DFT results

According to PBEsol, TiCuKN2 [P-4m2, no. 115] (+1% biaxial strain in the (001) plane) has an atomic volume of 16 Å3/atom.

At the r2SCAN level, Al4Cu15 [P4/mmm, no. 123] (+4.5% biaxial strain in the (001) plane, other dimensions held) shows a ⟨dNN⟩ of 2.593 Å, a d_min(Cu–first shell) of 2.500 Å and a longest Cu–neighbour distance in the first coordination sphere of 2.669 Å.

According to PET-OMAD-S (machine-learned potential), Ga7AlP3As5 [Pm] (-1% biaxial strain in the (001) plane) has a strain-induced change in total energy of 2.177 meV/atom and a direction-averaged in-plane stress σip (positive for tension) of -1.628 GPa.

According to PBE+D3(BJ), Sb2Se2Te [R-3m, no. 166] (-1% biaxial strain in the (0001) plane) has an atomic volume of 28 Å3/atom. In experiments on unstrained Sb2Se2Te (R3m), the volume is 28.79 Å³/atom (diffraction).

According to PBE, Zn2CdMgTe4 [Pm, no. 6] (-2.25% biaxial strain in the (001) plane, other dimensions held) has a conduction-band effective mass of 0.10 m₀.

According to vdW-DF-cx, MoTi [Pm-3m, no. 221] has an atomic volume of 15 Å3/atom.

At the PBEsol level, AlGa2N3 [P63mc, no. 186] shows an atomic volume of 11 Å3/atom.

At the PBE level, Hg3Ga [P63/mmc] shows an atomic volume of 25 Å3/atom.